{"compound": "BaSrMgS2I2", "space_group": "No. 65", "method": "PET-OMat-S (machine-learned potential)", "atomic volume [Å³/atom]": 31}
{"compound": "MnPt7", "space_group": "I4/mmm", "system": "+2.25% uniaxial strain along [001]", "method": "GGA-PBEsol", "atomic volume [Å³/atom]": 15}
{"compound": "Ti3Ru2In3", "space_group": "No. 189", "method": "GGA-PBEsol", "atomic volume [Å³/atom]": 17}
{"compound": "LaSb2O4Cl", "space_group": "No. 123", "method": "N12", "atomic volume [Å³/atom]": 16}
{"compound": "Hf3Sn", "space_group": "No. 223", "method": "HSE12s", "atomic volume [Å³/atom]": 21}
{"compound": "hexagonal Y2O3", "space_group": "No. 164", "system": "ε_[1-100] = -2.4%, uniaxial", "measured": "unstrained Y2O3 (Ia-3): volume 14.87 Å³/atom (diffraction)", "method": "r2SCAN meta-GGA", "atomic volume [Å³/atom]": 14}
{"compound": "BeMg7S6Se2", "space_group": "No. 156", "method": "PET-MAD-S 1.6 (machine-learned potential)", "atomic volume [Å³/atom]": 23}
{"compound": "Cu2ZnGeS3Te", "space_group": "P1", "system": "at 2 GPa", "method": "HSE06 hybrid DFT", "atomic volume [Å³/atom]": 20}
{"compound": "Ru2CoAl4", "space_group": "No. 166", "method": "optB86b-vdW", "atomic volume [Å³/atom]": 14}
{"compound": "Ba2CaWO6", "space_group": "No. 12", "measured": "Ba2CaWO6 (I4/m): volume 14.81 Å³/atom (diffraction)", "method": "GGA-PBEsol", "atomic volume [Å³/atom]": 15}
{"compound": "wolframite InTaO4", "space_group": "No. 13", "system": "(001) biaxial strain, ε = -0.5%", "measured": "unstrained InTaO4 (P2/c): volume 11.98 Å³/atom (diffraction)", "method": "HSE06 hybrid DFT", "atomic volume [Å³/atom]": 12}
{"compound": "La2PdAs2", "space_group": "No. 194", "system": "(0001) biaxial strain, ε = +1%", "method": "GGA-PBEsol", "atomic volume [Å³/atom]": 25}
{"compound": "tetradymite-type Bi2Te2Se", "system": "ε_[1-100] = +1.5%, uniaxial", "method": "r²SCAN+D3(BJ)", "atomic volume [Å³/atom]": 33}
{"compound": "D019 WCo3", "space_group": "P63/mmc", "measured": "volume 11.69 Å³/atom (diffraction)", "method": "r2SCAN meta-GGA", "remark": "doubtful", "atomic volume [Å³/atom]": 11}
{"compound": "COTe", "space_group": "No. 160", "method": "rVV10", "atomic volume [Å³/atom]": 26}
{"compound": "YSc2AlC", "space_group": "No. 123", "method": "MACE-MPA-0 (machine-learned potential)", "atomic volume [Å³/atom]": 20}
{"compound": "Mo3RuIrPt", "space_group": "Amm2", "system": "+2.4% uniaxial strain along [001]", "method": "PET-OMat-S (machine-learned potential)", "atomic volume [Å³/atom]": 15}
{"compound": "CuAu-ordered Ga2PAs", "system": "(001) biaxial strain, ε = -1%", "method": "GGA-PBEsol", "atomic volume [Å³/atom]": 21}
{"compound": "TiP2O6F2", "space_group": "No. 147", "system": "under 0.5 GPa", "method": "rev-vdW-DF2", "atomic volume [Å³/atom]": 13}
{"compound": "CdHg2S2Se", "space_group": "No. 36", "system": "under 3 GPa", "method": "Stillinger-Weber (force field)", "atomic volume [Å³/atom]": 25}
{"compound": "InAl5Sb6", "space_group": "No. 6", "method": "GGA-PBEsol", "atomic volume [Å³/atom]": 30}
{"compound": "MgTe", "space_group": "No. 136", "system": "ε_[100] = +0.5%, uniaxial", "measured": "unstrained MgTe (P63mc): volume 33.00 Å³/atom (diffraction)", "method": "r2SCAN meta-GGA", "atomic volume [Å³/atom]": 35}
{"compound": "C5H3I2N", "space_group": "No. 42", "system": "ε_[100] = +1.5%, uniaxial", "measured": "unstrained C5H3I2N (Fmm2): volume 16.30 Å³/atom (148 K, diffraction)", "method": "r²SCAN+D3(BJ)", "atomic volume [Å³/atom]": 16}
{"compound": "InGaS3", "space_group": "No. 169", "system": "(0001) biaxial strain, ε = -1%", "method": "HSE06 hybrid DFT", "atomic volume [Å³/atom]": 24}